Crystal & Symmetry & Case & experiment & Method & V/N [A^3/atom] \\
\hline
AlBPSb & Pm & (001) plane strained biaxially by -1% & - & PET-OMAD-S (machine-learned potential) & 18.6 \\
MoB (molybdenum boride) & I4$_1$/amd & - & volume 10.23 Å³/atom (diffraction) & GGA-PBEsol & 10.2 \\
MgAl2O4 & Cmcm & +1.2% biaxial strain in the (001) plane & unstrained MgAl2O4 (Fd-3m): volume 9.87 Å³/atom (diffraction) & GGA-PBEsol & 8.8 \\
Al$_5$PtNi$_2$ intermetallic & I4/mmm & - & - & r²SCAN & 13.3 \\
ScAl6BAs8 & P3m1 & - & - & r²SCAN & 22.4 \\
SiGe & P-6m2 & -0.75% biaxial strain in the (10-10) plane & - & GGA-PBEsol & 21.2 \\
Mg$_2$TaN$_3$ (magnesium tantalum nitride) & C2/c & under uniaxial strain of +1.5% in the [010] direction & - & r²SCAN & 12.3 \\
YAg$_2$Al$_2$ intermetallic & I4/mmm & - & - & GGA-PBEsol & 19.5 \\
NbNi$_2$ intermetallic & P6$_3$/mmc & (0001) plane strained biaxially by -3% & - & CHGNet 0.3.0 (machine-learned potential) & 12.8 \\
SnZrHfO6 & #107 & - & - & GGA-PBEsol & 10.8 \\
Pd$_2$Cu$_2$Ag$_3$ intermetallic & Cm & - & - & GGA-PBEsol & 14.6 \\
CaCu$_4$P$_2$ (calcium copper phosphide) & P4$_2$/mnm & - & - & PET-MAD-S 1.6 (machine-learned potential) & 14.2 \\
Y$_2$CoPdC (yttrium cobalt palladium carbide) & P4/mmm & - & - & r²SCAN & 17.6 \\
SrAg$_6$Si$_2$ (strontium silver silicide) & P4/mmm & - & - & PET-OMAD-S (machine-learned potential) & 18.3 \\
Ta$_2$WMo$_6$ intermetallic & C2/m & under uniaxial strain of +1% in the [001] direction & - & EAM (force field) & 16.2 \\
Zr2PdMn3Al2 & P3m1 & -0.8% biaxial strain in the (10-10) plane & - & GGA-PBEsol & 15.9 \\